{"formula": "rutile-type zirconia", "xc": "PBE", "volume [Å³/atom]": 13.1, "experiment": "ZrO2 (P21/c): volume = 11.70 Å³/atom (diffraction)"}
{"formula": "WC-type chromium monocarbide", "sg": "P6̄m2, hexagonal", "xc": "SevenNet-l3i5 (machine-learned potential)", "volume [Å³/atom]": 8.3}
{"formula": "InGa2P3", "sg": "P3m1", "case": "+0.5% biaxial strain in the (0001) plane", "xc": "GFN1-xTB (tight binding)", "volume [Å³/atom]": 23.6}
{"formula": "TiNbCN", "sg": "P4/mmm", "xc": "SCAN", "volume [Å³/atom]": 10.4}
{"formula": "B1 yttrium nitride", "xc": "LDA", "volume [Å³/atom]": 14.0, "experiment": "volume = 14.65 Å³/atom (diffraction)"}
{"formula": "cubic titanium carbide", "xc": "PBEsol", "volume [Å³/atom]": 9.9, "experiment": "volume = 10.13 Å³/atom (diffraction)"}
{"formula": "orthorhombic CoPW", "sg": "Pnma, orthorhombic", "xc": "CHGNet 0.3.0 (machine-learned potential)", "remark": "doubtful: it relaxed to a cell whose proportions differ from the given one's by over 8%", "volume [Å³/atom]": 12.2}
{"formula": "NiPt3GeSi3", "sg": "Pm", "case": "-3.6% biaxial strain in the (010) plane", "xc": "PET-OMat-S (machine-learned potential)", "volume [Å³/atom]": 14.5}
{"formula": "monoclinic ordered PbS₀.₈Se₀.₂", "sg": "C2/m, monoclinic", "xc": "PBE", "volume [Å³/atom]": 27.6}
{"formula": "orthorhombic In₃P₂Sb", "sg": "C222, orthorhombic", "xc": "PBE", "volume [Å³/atom]": 29.5}
{"formula": "LiZnGa2", "sg": "P2/m", "xc": "PBEsol", "volume [Å³/atom]": 15.3}
{"formula": "monoclinic Cr₂O₁₁V₄", "sg": "C2/m, monoclinic", "xc": "PBE+U", "volume [Å³/atom]": 11.7}
{"formula": "orthorhombic germanium difluoride", "sg": "P2₁2₁2₁, orthorhombic", "xc": "rev-vdW-DF2", "volume [Å³/atom]": 15.7, "experiment": "volume = 16.73 Å³/atom (diffraction)"}
{"formula": "rhombohedral BaO₂Zr", "sg": "R3m, rhombohedral", "xc": "SevenNet-0 (machine-learned potential)", "volume [Å³/atom]": 21.0}
{"formula": "tetragonal BaO₆SnSrZr", "sg": "P4/nmm, tetragonal", "xc": "PBEsol", "volume [Å³/atom]": 14.1}
{"formula": "monoclinic CdO₃Sn₂", "sg": "C2/m, monoclinic", "case": "uniaxial strain ε = -1.2% along [010]", "xc": "PET-OMAD-S (machine-learned potential)", "volume [Å³/atom]": 17.5}
{"formula": "orthorhombic O₆Pb₂SnZr", "sg": "Pmm2, orthorhombic", "case": "(001) in-plane biaxial strain of -0.5%", "xc": "PET-OMAD-S (machine-learned potential)", "volume [Å³/atom]": 14.0}
{"formula": "orthorhombic ordered SnZr₀.₅Ti₀.₅O₃", "sg": "Pmm2, orthorhombic", "case": "uniaxial strain ε = -1.5% along [010]", "xc": "MACE-MPA-0 (machine-learned potential)", "volume [Å³/atom]": 15.0}
{"formula": "PbSiCSn", "sg": "P3m1", "xc": "rev-vdW-DF2", "volume [Å³/atom]": 20.6}
{"formula": "ferroelectric lithium niobate", "xc": "RPBE", "volume [Å³/atom]": 11.3, "experiment": "volume = 10.62 Å³/atom (293 K, diffraction)"}
{"formula": "CoNi3Si2", "sg": "P21/m", "case": "+1.2% biaxial strain in the (001) plane", "xc": "LDA", "volume [Å³/atom]": 10.4}
{"formula": "hexagonal ordered AlSe₀.₅S₀.₅", "sg": "P6̄m2, hexagonal", "case": "P6̄m2 configuration, 33% heteroatomic pairs", "xc": "PBE+D3(BJ)", "volume [Å³/atom]": 23.0}
{"formula": "hexagonal NbSe₄W", "sg": "P6̄m2, hexagonal", "case": "(0001) in-plane biaxial strain of -3.6%", "xc": "LDA", "volume [Å³/atom]": 19.2}
{"formula": "orthorhombic AsBa₂BiZn", "sg": "Ima2, orthorhombic", "case": "uniaxial strain ε = +0.8% along [100]", "xc": "MACE-MPA-0 (machine-learned potential)", "volume [Å³/atom]": 35.1}
{"formula": "monoclinic scandium aluminate", "sg": "Cm, monoclinic", "case": "(100) in-plane biaxial strain of +1%", "xc": "rigid-ion Morse (force field)", "volume [Å³/atom]": 11.2, "experiment": "unstrained ScAlO3 (Pnma): volume = 9.30 Å³/atom (293 K, diffraction)"}
{"formula": "rhombohedral ordered In₀.₅Ga₀.₅As₀.₅Sb₀.₅", "sg": "R3m, rhombohedral", "case": "(0001) in-plane biaxial strain of +2.4%", "xc": "PBE", "volume [Å³/atom]": 31.1}
{"formula": "trigonal zinc silicon nitride", "sg": "P3m1, trigonal", "case": "(0001) in-plane biaxial strain of +3.6%", "xc": "PBEsol", "volume [Å³/atom]": 11.0}
{"formula": "trigonal Cd₆S₃SeTe₂", "sg": "P3m1, trigonal", "case": "(0001) in-plane biaxial strain of +1.5%", "xc": "PET-MAD-S 1.6 (machine-learned potential)", "volume [Å³/atom]": 29.4}
{"formula": "monoclinic ordered ZnS₀.₇₅Se₀.₂₅", "sg": "Pm, monoclinic", "case": "uniaxial strain ε = -0.75% along [001]", "xc": "PET-OMat-S (machine-learned potential)", "volume [Å³/atom]": 21.0}
{"formula": "tetragonal O₆PbSr₂Ti", "sg": "P4/mmm, tetragonal", "xc": "MACE-MPA-0 (machine-learned potential)", "volume [Å³/atom]": 13.9}
{"formula": "monoclinic Co₄Ge₄SrZr", "sg": "C2/m, monoclinic", "case": "(010) in-plane biaxial strain of +2.25%", "xc": "SevenNet-l3i5 (machine-learned potential)", "volume [Å³/atom]": 16.2}
{"formula": "AlCl3", "sg": "Cmcm", "xc": "PBE", "volume [Å³/atom]": 24.5, "experiment": "AlCl3 (C2/m): volume = 22.09 Å³/atom (diffraction)"}